| Compound | Symmetry | System | measured | Theory | Remark | Result |
|---|---|---|---|---|---|---|
| A15 IrNb3 | - | - | volume 16.89 Å³/atom (diffraction) | r²SCAN | - | volume 17.1 Å³/atom |
| CdPbCaO2Cl2 | Cm | - | - | WC | doubtful: it includes the strain energy of another functional's geometry | energy of formation -1.71 eV/atom |
| AlInSTe | Pm | - | - | HSE | - | calculated smallest direct gap 1.956 eV |
| Sn2Cd2S3Se | Cm | - | - | r²SCAN | - | volume 25.1 Å³/atom |
| In2HfY2 | Immm | - | - | LDA | doubtful: it includes the strain energy of another functional's geometry | energy of formation -0.26 eV/atom |
| SnPbSe2 | P4/mmm | +1.6% biaxial strain in the (001) plane, other dimensions held | - | r²SCAN | - | calculated band gap 0.00 eV |
| Mo2Ru3Ni | P3m1 | - | - | GGA-PBEsol | - | energy of formation 0.10 eV/atom |
| Cd2BeTe3 | P3m1 | -1.2% biaxial strain in the (0001) plane | - | mBEEF | - | energy relative to the unstrained cell 2.728 meV/atom; mean in-plane stress, positive in tension -1.005 GPa |
| Sc6YGaO12 | R-3 | - | - | HSE | - | lattice constant a 9.031 Å; lattice constant c 10.17 Å; density 4.302 g/cm³; mean distance to the nearest neighbour 2.026 Å |
| SnLu2 | P63/mmc | - | - | GGA-PBEsol | - | density of states within about 0.2 eV of the Fermi level 1.243 states/eV per atom; shear modulus (Hill average) 28.77 GPa; Young's modulus (Hill average) 75.60 GPa; elastic constant C11 112.1 GPa; elastic constant C12 79.60 GPa; elastic constant C13 23.40 GPa |
| Sr3Na3AsSb2 | P-62m | at 3 GPa | - | r²SCAN | - | volume 28.2 Å³/atom |
| Al2Ga2InSb5 | I-4m2 | - | - | r²SCAN | - | bulk modulus 53 GPa |